AgSbS3 in C2/m was studied in PET-MAD-S 1.6 (machine-learned potential), where its atomic volume equals 25.7 Å^3/atom.
A two-dimensional (2D) nanosheet of GeSb2S2Te2 in R3m (1 layer) was studied in rVV10, where its E_f equals -0.12 eV atom⁻¹.
The (10-10) surface of hexagonal ReB2 in P63/mmc (5.0 Å film) was studied in PBE, where its mean nearest-neighbor separation equals 1.867 Å, its film thickness measured between the outermost atomic centers equals 3.056 Å and its min. internuclear distance equals 1.703 Å.
Within rev-vdW-DF2, a two-dimensional (2D) nanosheet of GeSb2SeTe3 in R3m (1 layer) is found to have a calculated min. direct gap of 0.421 eV.
Within HSE06@PBE, a two-dimensional (2D) nanosheet of SnGeBr2I2 in P2/m (3 layers) is found to have an electron affinity of 3.99 eV.
An In dopant on a Sn site (In_{Sn}) in SnPtSe4 in P-3m1 (1 in 4) was studied in PBE+D3(BJ), where its a equals 3.823 Å, its lattice parameter c equals 10.48 Å, its mean dopant-site bond length (CN = 6) equals 2.734 Å and its ΔV_atom/V_atom equals -1.648 %.
The (110) surface plane of zinc blende niobium mononitride (6.7 Å film) was studied in PET-OMat-S (machine-learned potential), where its surface energy γ equals 0.68 J/m^2.
The (001) surface plane of palladium monosilicide in P213 (4.9 Å film) was studied in optB88-vdW (remark: doubtful), where its electronic density of states near the Fermi level (within about 0.2 eV) equals 0.245 states/eV per atom.
The (11-20) surface plane of AgGaSeTe in P3m1 (5.8 Å film) was studied in PBEsol, where its surface energy γ equals 0.00 J/m^2.
A two-dimensional (2D) nanosheet of niobium oxide diiodide in C2 (1 layer) was studied in HSE06@PBE, where its ionization potential (IP) equals 5.51 eV.
Within PBEsol, an Al dopant on a Si site (Al_{Si}) (next to 3 Si and 1 Sn) in Si3Ge2Sn in P3m1 (1 in 12) is found to have an electronic density of states near the Fermi level (within about 0.4 eV) of 0.106 states/eV per atom.
KAlTe2 in I4/mcm was studied in PET-OMAD-S (machine-learned potential), where its atomic volume equals 31.1 Å^3/atom.
The (110) surface plane of zinc blende silicon carbide (9.3 Å film, hydrogen-capped) was studied in PBE, where its surface energy referenced to the bulk and molecular H2 equals -0.092 J/m^2.
Substitutional Zn (Zn_{Re}) in hcp rhenium in P63/mmc (1 in 36) was studied in LDA (remark: doubtful: it includes the strain energy of another functional's geometry), where its ΔE_sub equals 0.78 eV.
Within MS2, GeSb2Se2Te2 in R3m (remark: doubtful: it includes the strain energy of another functional's geometry) is found to have an E_f of -0.13 eV atom⁻¹.
Sn2PbSi5 in Cm was studied in PBE, where its electronic density of states near the Fermi level (within about 0.4 eV) equals 0.113 states/eV per atom.
Within LDA, the (100) surface plane of HfNb3Ti2C6 in C2/m (19.9 Å film) is found to have a vacuum work function of 4.24 eV.
Within HSE06@PBE, a sheet of PbSnI6 in R3 (2 layers) is found to have an electron affinity of 5.15 eV.
Ga2AsBr in Pmn21 was studied in MACE-MPA-0 (machine-learned potential) (remark: doubtful: it relaxed to a cell whose proportions differ from the given one's by over 8%), where its Debye temperature Θ_D from the average sound velocity equals 172.4 K.
Within HSE06@PBE, the (11-20) surface plane of wurtzite cadmium selenide in P63mc (8.6 Å film) is found to have a calculated min. direct gap of 2.353 eV. In the lab, bulk CdSe (P63mc) shows a band gap of 1.74 eV (300 K).
Pt2SSe2Te in Cm was studied in PBEsol, where its electronic density of states near the Fermi level (within about 0.4 eV) equals 0.280 states/eV per atom.
Within WC, a Ta dopant on a Ti site (Ta_{Ti}) in CrTiN2 in R-3m (1 in 7) (remark: doubtful: it includes the strain energy of another functional's geometry) is found to have a ΔE_sub of 1.60 eV.
A two-dimensional (2D) nanosheet of tantalum(IV) sulfide in R-3m (1 layer) was studied in PBE, where its vacuum work function equals 5.15 eV. Experimentally, TaS2 (P63/mmc) has a work function of 5.6 eV.
Within r2SCAN, a W dopant on a Mo site (W_{Mo}) in MoAg in P21/m (1 in 16) is found to have an electronic density of states near the Fermi level (within about 0.4 eV) of 0.514 states/eV per atom.
Within PBE, Ti3Cr3S in Cm (remark: doubtful: it includes the strain energy of another functional's geometry) is found to have an E_f of -0.07 eV atom⁻¹.
Within PBEsol, a neutral Hf vacancy (V_{Hf}) (next to 6 N) in Hf3CN2 in P-3m1 (24-atom cell, from the pure elements) (remark: doubtful) is found to have an energy of formation of 3.37 eV.
Pt4AlTlP3I3 in P3m1 was studied in PBE (remark: doubtful: it includes the strain energy of another functional's geometry), where its ΔE_mix vs. P3m1 Pt4Tl2P3I3 and P3m1 Pt4Al2P3I3 equals 25.17 meV/atom.
beta-HfNBr in R-3m was studied in PBE+D3(BJ), where its atomic volume equals 18.2 Å^3/atom. Measurements on HfNBr (Pmmn) find a volume of 21.12 Å³/atom (diffraction).
Within PBEsol, the (110) surface of TaTiRu2 in P4/mmm (8.8 Å film) is found to have a vacuum work function of 4.66 eV.
Within HSE06+D3(BJ), the (110) surface plane of YSc3InN5 in I4mm (9.2 Å film) is found to have an ionization potential (IP) of 4.03 eV.
hafnium mononitride in P63/mmc (under -3% of biaxial strain in the (0001) plane) was studied in r2SCAN, where its electronic density of states near the Fermi level (within about 0.4 eV) equals 0.261 states/eV per atom.
BaHfGe2Cl in Cc was studied in PBEsol, where its electronic density of states near the Fermi level (within about 0.4 eV) equals 0.391 states/eV per atom.